Calculated properties

## FeO6Sb2Ti (Pmm2)
PBE results
remark: not the ground state
magnetization M: 0.41 μB/atom

## cobaltous chloride, 2D slab, +4% uniaxial strain along the shortest lattice vector, other dimensions fixed
PBE results
magnetization M: 1.00 μB/atom

## Co2FePt (Pmm2)
LDA (VWN) results
magnetization M: 1.53 μB/atom

## Cu2FeSnSe4 (Fmm2), -0.8% biaxial strain in the (100) plane
PBEsol results
magnetization M: 0.00 μB/atom

## RhCo (P-6m2)
r²SCAN results
magnetization M: 1.37 μB/atom

## Pb2Te5V2 (P-3m1)
LDA results
magnetization M: 0.46 μB/atom

## O4TlV2 (Pnma)
PBE+U results
magnetization M: 0.43 μB/atom

## kagome iron monostannide
PW91 results
remark: not the ground state
magnetization M: 0.93 μB/atom

## Co2Pd4Si3 (Amm2), antiferromagnetic order between adjacent (010) planes
r²SCAN results
magnetization M: 0.00 μB/atom

## FeI2P2Ta (P-6m2)
vdW-DF-cx results
magnetization M: 0.21 μB/atom

## CoLa2O6Ti (Fm-3m)
PBEsol results
magnetization M: 0.10 μB/atom

## CoFO4Se (C2/c)
PBE+U results
magnetization M: 0.00 μB/atom

## Au6CoSi (P4/mmm)
LDA results
magnetization M: 0.00 μB/atom

## Ge2LaMn2 (I4/mmm)
PBE results
magnetization M: 0.81 μB/atom
measured: saturation moment per atom = 0.62 μB (single crystal, 0 K, magnetization)

## Ba2TiRuO6 (P4/mmm), +1.5% biaxial strain in the (100) plane, other dimensions held
HSE06 results
remark: doubtful
magnetization M: 0.01 μB/atom

## CoFeMn (I4mm)
WC results
magnetization M: 1.99 μB/atom

## La2MnAlO6 (P4/mmm), at 8 GPa
HSE06 results
remark: doubtful
magnetization M: 0.40 μB/atom

## CrS4V (P-6m2), +1.5% biaxial strain parallel to (0001), zero out-of-plane strain
r2SCAN+rVV10 results
remark: doubtful: the run may have ended in a false, metastable or unconverged electronic or spin state
magnetization M: 0.47 μB/atom

## cubic spinel CuO4Rh2, under uniaxial strain of -1.5% in the [110] direction
AM05 results
magnetization M: 0.07 μB/atom

## FeCoPtNi (Pmmm), +0.8% biaxial strain in the (001) plane
PBE results
magnetization M: 1.40 μB/atom
measured: unstrained Fe0.25Co0.25Ni0.25Pt0.25 (alloy, Fm-3m): saturation moment per atom = 1.456 μB (50 K, isothermal magnetization curve)

## Heusler Fe2MnSi
WC results
magnetization M: 0.75 μB/atom
measured: saturation moment per atom = 0.6 μB (L2_1, 5 K, bulk, prepared at 900 C)

## As2Co2O8Sr (P-1)
PBE+U results
magnetization M: 0.00 μB/atom

## trichromium silicide (Fm-3m), +3% biaxial strain parallel to (110), zero out-of-plane strain
revPBE results
remark: doubtful
magnetization M: 0.50 μB/atom

## CuMnSb (I-4m2), under uniaxial strain of -3% in the [100] direction
revTPSS results
magnetization M: 0.00 μB/atom